First-principles data

monoclinic MnNi₃F₈ (No. 10) by LAK => net magnetic moment μ 0.25 μB/atom
trigonal Al₅GaP₆ (No. 157) by GFN1-xTB (tight binding) (remark: without LO-TO splitting) => highest-frequency Γ mode without LO–TO splitting 382 cm⁻¹
Cd2SeSO8 (Amm2), -0.8% biaxial strain in the (001) plane by PBE+D3(BJ) => electron effective mass 0.41 m0
cubic LaB₆ (No. 221) by DFT-PBEsol => formation energy -0.55 eV per atom [experimental value: formation enthalpy -400 kJ/mol, or -0.592 eV/atom (cubic hexaboride)]
ZrO2 (Pca21), -2% biaxial strain in the (001) plane by CHGNet 0.3.0 (machine-learned potential) => atomic volume 11.5 Å³ per atom [experimental value: unstrained ZrO2 (Pca21): volume 11.28 Å³/atom (diffraction)]
orthorhombic Al₂GaPAs₂ (No. 44) by PBE+D3(BJ) => calculated min. direct gap 1.482 eV
tetragonal RbAgCuBr₄ (No. 131), (100)-plane biaxial strain: -2% by r²SCAN+D3(BJ) => near-Fermi-level density of states (DOS, window half-width ≈ 0.4 eV) 0.170 states/eV per atom
HfSnS₂Se₂, isolated sheet, both in-plane lattice constants changed by +1.5% by DFT-PBE => near-Fermi-level density of states (DOS, window half-width ≈ 0.2 eV) 0.142 states/eV per atom, total energy per atom referenced to zero strain 3.972 meV/atom, mean normal membrane stress (tension positive) 1.011 N/m
elpasolite-type Cs₂AgInF₆ by DFT-r2SCAN => calculated energy gap 2.76 eV
rutile GeO₂, -0.8% [100] uniaxial strain by DFT-PBEsol => total energy per atom referenced to zero strain 0.339 meV/atom, applied uniaxial stress (σ > 0 for tension) -1.480 GPa
orthorhombic HfZr₂SiO₈ (No. 38) by DFT-PBE => formation energy -3.01 eV per atom
trigonal Fe₂Co₃Ni (No. 156) by EAM (force field) => lowest ω_opt(Γ) (< 0 if imaginary) 56.91 cm⁻¹
SnHfO3 (Pm-3m) by PBE+U => lowest ω_opt(Γ) (< 0 if imaginary) -164.1 cm⁻¹, mean high-frequency relative permittivity 7.382, long-wavelength index of refraction (isotropic average) 2.717, optical birefringence (extraordinary minus ordinary) 0.000
Ti2TaW3 (P3m1), -0.8% biaxial strain in the (0001) plane by DFT-r2SCAN => strain along the (0001) plane normal 0.828 %
orthorhombic GeHf₂O₆ (No. 21), external pressure of 0.5 GPa by DFT-PBEsol => electron effective mass 0.62 m0
orthorhombic ordered KCl₀.₂₅Br₀.₇₅ (No. 65) by PET-MAD-S 1.6 (machine-learned potential) => lowest ω_opt(Γ) (< 0 if imaginary) -50.60 cm⁻¹
hexagonal TaVN₂ (No. 187), external pressure of 6 GPa by DFT-r2SCAN => a-axis length 2.840 Å, c lattice constant 5.499 Å, density ρ 11.24 g/cm^3, avg. NN distance r_NN 2.115 Å, d_min(N–first shell) 2.090 Å, d_max from N to its first coordination shell 2.191 Å
α-quartz SiO₂ (No. 152), +2.4% biaxial (0001) strain at constant perpendicular cell length by HSE06@PBE => calculated energy gap 7.53 eV [experimental value: unstrained SiO2 (quartz, P3121): band gap 9.0 eV (approximate)]
cubic SrTiO3 (Pm-3m), +2% biaxial strain in the (001) plane by DFT-r2SCAN => calculated energy gap 2.11 eV [experimental value: unstrained SrTiO3 (Pm-3m): band gap 3.2 eV (powder, photoelectrochemical photocurrent spectrum)]
VPd3Ni2SiGe2 (Pm), -2.4% biaxial strain in the (001) plane by DFT-PBEsol => a-axis length 5.997 Å, unit-cell edge length b 3.485 Å, c lattice constant 6.430 Å, density ρ 9.142 g/cm^3, avg. NN distance r_NN 2.371 Å, d_min(Pd–first shell) 2.447 Å
O1-NiO2 (P-3m1), +1.5% biaxial strain in the (0001) plane by PBE+D3(BJ) (remark: doubtful) => c lattice constant 4.324 Å, strain along the (0001) plane normal -1.587 %
beta-BeO by DFT-PBEsol => density ρ 2.901 g/cm^3, avg. NN distance r_NN 1.618 Å, a-axis length 4.614 Å, c lattice constant 2.690 Å, shortest Be nearest-neighbor distance 1.618 Å [experimental value: density 2.69 g/cm³ (beta, tetragonal), a = 4.75, c = 2.74 Å (β)]
hexagonal LiO (No. 194), (0001)-plane biaxial strain: -1.5% by DFT-PBEsol => low-frequency dielectric constant 8.4
trigonal HfNb₂V₃N₆ (No. 156) by SevenNet-0 (machine-learned potential) => lowest ω_opt(Γ) (< 0 if imaginary) -144.9 cm⁻¹
trigonal Ba₂Bi₂Te₅ (No. 164), with the lattice vectors of Pb₂Bi₂Te₅ by r²SCAN+rVV10 => near-Fermi-level density of states (DOS, window half-width ≈ 0.2 eV) 1.056 states/eV per atom
trigonal WSnTe₄ (No. 156) by rev-vdW-DF2 => formation energy 0.12 eV per atom
BiSb (R3m), +1.5% biaxial strain in the (11-20) plane by DFT-PBEsol => a-axis length 4.473 Å, c lattice constant 11.54 Å, density ρ 8.344 g/cm^3, avg. NN distance r_NN 3.008 Å, d_min(Sb–first shell) 3.008 Å, d_max from Sb to its first coordination shell 3.476 Å [experimental value: unstrained BiSb (R-3m): density 8.392 g/cm³ (284.15 K, specific gravity of Bi-Sb alloy)]
tetragonal NbOCl₃ (No. 136), external pressure of 1.5 GPa by HSEsol => calculated min. direct gap 3.628 eV
lonsdaleite Si by SCAN => Hill shear modulus 68.05 GPa, isotropic Young's modulus in the Voigt–Reuss–Hill (VRH) scheme 166.3 GPa, energy difference ΔE relative to the diamond-type (A4) structure 11.47 meV/atom, Poisson's ratio (Voigt–Reuss–Hill average) 0.222, empirically predicted hardness H_V 10.28 GPa [experimental value: Si (Fd-3m): shear modulus 64.1 GPa, Young's modulus 165 GPa, Poisson's ratio 0.27 (single crystal, in (100) plane), microindentation hardness 1150 kgf/mm², or 11.28 GPa]
hexagonal HgBr (No. 186) by DFT (LDA) => formation energy -0.28 eV per atom [experimental value: Hg2Br2 (I4/mmm): formation enthalpy -206.7 kJ/mol (298 K)]
rhombohedral Zn₃InGaO₆ (No. 160) by PBE+D3(BJ) => directionally averaged hole effective mass (harmonic mean) 0.896 m0
monoclinic Al₃As₂Sb (No. 6) by DFT-r2SCAN => formation energy -0.48 eV per atom